{"formula": "MnNi3Ga", "case": "(110) film, about 8 Å thick (on the ordered crystal's own axes), with Pd for the outermost Ni", "xc": "HSE", "calculated band gap [eV]": 0.00}
{"formula": "intermetallic Ba2AuZn3", "sg": "Fmmm", "xc": "PBEsol+D3(BJ)", "electronic density of states near the Fermi level (within about 0.4 eV) [states/eV per atom]": 0.723}
{"formula": "lanthanum palladium gold germanide LaPdAuGe2", "case": "(100) thin film, about 9 Å thick (on the ordered crystal's own axes), with Cu for the outermost Au", "xc": "GGA-PBEsol", "work function Φ [eV]": 4.00}
{"formula": "ordered Cd0.8Zn0.2S0.2Se0.8", "sg": "R3m", "xc": "PET-MAD-S 1.6 (machine-learned potential)", "atomic volume [Å^3/atom]": 26.9}
{"formula": "lithium niobite (LiNbO2)", "case": "indium replacing lithium (In_Li), 1 in 8", "xc": "WC", "calculated max. energy gap near E_F [eV]": 1.203, "calculated energy gap between occupied and unoccupied states [eV]": 1.203}
{"formula": "intermetallic RuPtNi2Al4", "sg": "P4/mmm", "case": "copper replacing nickel (Cu_Ni) (site 1 of 2), 1 in 8", "xc": "optB86b-vdW", "remark": "doubtful: it includes the strain energy of another functional's geometry", "substitutional energy [eV]": 0.84}
{"formula": "CaCl2-type PtO2(110) surface", "case": "6.4 Å film", "xc": "HSE12", "calculated band gap [eV]": 1.07, "observed": "PtO2 (P-3m1): band gap 1.3 eV (film, optical)"}
{"formula": "titanium manganese oxide TiMnO4", "sg": "P2/c", "case": "(001)-oriented surface, 9.7 Å film", "xc": "HSE", "remark": "not the ground state", "magnetization M [μ_B/atom]": 0.50}
{"formula": "intermetallic Ca2IrPd3Ga4", "sg": "C222", "case": "tin replacing gallium (Sn_Ga) (site 1 of 3), 1 in 12", "xc": "GGA-PBEsol", "electronic density of states near the Fermi level (within about 0.4 eV) [states/eV per atom]": 0.437}
{"formula": "intermetallic Y2PdCuAl4", "sg": "Amm2", "case": "zinc replacing aluminum (Zn_Al) (12-fold site), 1 in 16", "xc": "r²SCAN", "lattice parameter along the a axis [Å]": 6.827, "b-axis length [Å]": 4.239, "cell parameter along the c axis [Å]": 10.22, "doped-site bond distance d_avg, averaged over the 12 nearest neighbours [Å]": 2.963, "change in average atomic volume [%]": -0.140}
{"formula": "LuAu3", "sg": "Pmmn", "case": "(100) surface, 7.4 Å film", "xc": "HISS+SOC", "calculated band gap [eV]": 0.00}
{"formula": "Ta2WMn", "case": "(100) film, about 9 Å thick ({110} on the underlying cubic axes), with Fe for the outermost Mn", "xc": "HSE12s+SOC", "calculated band gap [eV]": 0.00}
{"formula": "InCdTiCl6", "sg": "P312", "case": "(11-20) surface, 13.2 Å film", "xc": "GGA-PBEsol", "CBM depth below vacuum [eV]": 4.63}
{"formula": "Ca3Mg2Ga4", "sg": "C2/m", "xc": "GGA-PBEsol", "elastic-constant Debye temperature T_D [K]": 292.9}
{"formula": "intermetallic Ca3Pd2", "sg": "P4/mbm", "case": "neutral interstitial nitrogen atom (N_i), 30-atom cell, Pd-rich", "xc": "PET-OMat-S (machine-learned potential)", "defect formation enthalpy ΔH_f [eV]": -1.32}
{"formula": "BaPt4Si4", "sg": "I4/m", "case": "(001) surface, 6.9 Å film", "xc": "r2SCAN+SOC", "remark": "doubtful: it includes the strain energy of another functional's geometry", "surface energy γ [J m⁻²]": 1.14}
{"formula": "anticotunnite Mg2Si(001) surface", "case": "4.0 Å film", "xc": "optB86b-vdW", "electronic density of states near the Fermi level (within about 0.2 eV) [states/eV per atom]": 0.099}
{"formula": "indium gallium zinc oxide InGaZnO4", "sg": "R3m", "case": "cobalt replacing indium (Co_In), 1 in 4", "xc": "HISS", "calculated max. energy gap near E_F [eV]": 4.383, "calculated energy gap between occupied and unoccupied states [eV]": 4.383, "observed": "undoped InGaZnO4 (R-3m): band gap 3.27 eV (powder, optical gap)"}
{"formula": "In4GaNAs4", "sg": "I-4", "case": "(100) surface, 18.2 Å film", "xc": "DFT-LDA", "CBM depth below vacuum [eV]": 4.53}
{"formula": "Mg7InCu2Ga2", "sg": "I222", "case": "close pair", "xc": "r²SCAN", "closest separation of the In atom pair [Å]": 2.956}
{"formula": "CuAlSTe", "sg": "I212121", "case": "Co substituting for Al, 1 in 8", "xc": "r²SCAN", "lattice parameter along the a axis [Å]": 5.629, "b-axis length [Å]": 5.640, "cell parameter along the c axis [Å]": 11.30, "doped-site bond distance d_avg, averaged over the 4 nearest neighbours [Å]": 2.421, "change in average atomic volume [%]": -0.780}
{"formula": "intermetallic Co3PdNi2(11-20) surface", "sg": "P3m1", "case": "6.3 Å film", "xc": "r²SCAN", "surface energy γ [J m⁻²]": 2.07}
{"formula": "L12 Fe3Pt", "sg": "Pm-3m", "case": "gold replacing iron (Au_Fe), 1 in 24", "xc": "BEEF-vdW", "electronic density of states near the Fermi level (within about 0.4 eV) [states/eV per atom]": 1.078, "degree of spin polarisation around E_F [%]": -46.14, "highest spin moment of any atom [Bohr magnetons]": 2.734}
{"formula": "intermetallic UPtAl(10-10) surface", "sg": "P-62m", "case": "17.8 Å film", "xc": "DFT-LDA", "remark": "doubtful: it includes the strain energy of another functional's geometry", "surface energy γ [J m⁻²]": 2.02}